Simulation summary

Ru₂Co₃, (001) film, about 13 Å thick ({110} on the underlying cubic axes), with Pd for the outermost Ru by HSE → E_vac − E_F 4.10 eV
AuAg5Zn6 (C2/m), (100) surface, 13.5 Å film by GGA-PBEsol → DOS within ~0.2 eV of E_F 0.297 states/eV per atom
MgLaIr₂Ge₂(101̄0) (P3̄m1, #164), 15.0 Å film by HSE → E_vac − E_F 4.61 eV
CaCuSn (P6̄2m, #189) by PET-OMAD-S (machine-learned potential) → isotropic shear modulus μ (Hill approximation) 31.41 GPa, modulus of elasticity (Hill average) 79.96 GPa, elastic constant C11 99.44 GPa, elastic constant C12 38.28 GPa, elastic constant C13 44.41 GPa, elastic constant C33 77.30 GPa
MnFe₂Sn (R3̄m, #166), neutral Sn_Fe center, 32-atom cell, from the pure elements by PET-OMat-S (machine-learned potential) (remark: doubtful) → defect formation enthalpy ΔH_f 2.30 eV
NbPd₅Ag₂ (I4/mmm, #139) by optB88-vdW → DOS within ~0.4 eV of E_F 0.493 states/eV per atom
Hf2CoNiSi2 (R3m), Sb substituting for Si (next to 3 Co and 1 Ni), 1 in 8 by HSE (remark: doubtful: it includes the strain energy of another functional's geometry) → substitution energy E_sub -0.59 eV
ordered Sn₀.₇₅Ge₀.₂₅Se (Pm, #6), Bi_Se center (site 1 of 4), 1 in 16 by optB86b-vdW → computed largest energy gap near the Fermi level 0.336 eV, computed gap between the highest occupied and lowest unoccupied levels 0.000 eV
Zr4TeSe3 (Pmm2) by r²SCAN (remark: doubtful: the cell and its end members may not have kept one structure) → mixing energy relative to ZrTe and ZrSe in the Pnma structure 41.66 meV/atom
1T-NbS₂ by HSEsol → DOS within ~0.4 eV of E_F 0.443 states/eV per atom
SrPdIn (P31m, #157), neutral Pd_Sr center, 27-atom cell, from the pure elements by MACE-MPA-0 (machine-learned potential) → defect formation enthalpy ΔH_f 1.42 eV
AgCuZn2 (I-4m2), neutral Ag-on-Zn antisite (site 1 of 2), 36-atom cell by HSE → DOS within ~0.4 eV of E_F 0.201 states/eV per atom
HfNi₈ (I4/mmm, #139) by HSE → computed bandgap energy 0.00 eV
Cs2KInF4 (Cm) by LDA → computed bandgap energy 3.05 eV
Ba2Pd4SnSb3 (P-4m2), neutral Sb vacancy (5-fold site), 30-atom cell, from the pure elements by SevenNet-0 (machine-learned potential) → defect formation enthalpy ΔH_f 1.97 eV
α-SnO (P4/nmm) by rev-vdW-DF2 → formation energy per atom -1.45 eV per atom [experimental value: formation enthalpy = -285.8 kJ/mol (298 K, Barin thermochemical tables)]
Mg₄PdPtCu₆ (R3̄m, #166) by GGA-PBEsol → formation energy per atom -0.32 eV per atom
CuAl₂O₄ spinel, Bi_Cu center, 1 in 4 by GGA-PBEsol → unit-cell parameter a 8.234 Å, mean distance between the dopant and its 4 nearest neighbours 2.140 Å, relative change in volume per atom 5.847 %
Rh₄CoNi₅ (C2/m, #12) by GGA-PBEsol → DOS within ~0.2 eV of E_F 1.593 states/eV per atom, degree of spin polarisation around E_F -12.09 %, highest spin moment of any atom 1.726 μB
Rh₂WO₆(001) (P4₂/mnm, #136), 9.0 Å film by GGA-PBEsol → computed bandgap energy 0.00 eV
Hf₃Ti₂Ge₃ (P6₃/mcm, #193) by r²SCAN → DOS within ~0.4 eV of E_F 0.514 states/eV per atom
La₆C₂N(010) (C2/m, #12), 3.6 Å film by MVS → DOS within ~0.2 eV of E_F 1.024 states/eV per atom
CoNb₃S₆ (P6₃22, #182), Sn_Nb center (site 1 of 2), 1 in 12 by GFN1-xTB (tight binding) → DOS within ~0.4 eV of E_F 1.014 states/eV per atom
In₃AlP₃Sb (Pm, #6), neutral Sbᵢ center, 32-atom cell by r²SCAN+D4 (remark: doubtful: the moment doesn't fit the electron count, so bands are partly filled on this k-mesh) → net spin magnetisation per cell 0.833 μB, highest spin moment of any atom 0.216 μB